DFT results

| Formula | Space group | System | experiment | Functional | Computed band gap [eV] |
|---|---|---|---|---|---|
| A15 Nb3Rh | - | +1.5% (001) biaxial strain | unstrained Nb3Rh (Pm-3n): band gap 0 eV (a metal, no gap) | HSE06 | 0.00 |
| C1 Mg1 O3 | P321 | +1% axial strain in the [0001] direction | - | BLYP | 5.01 |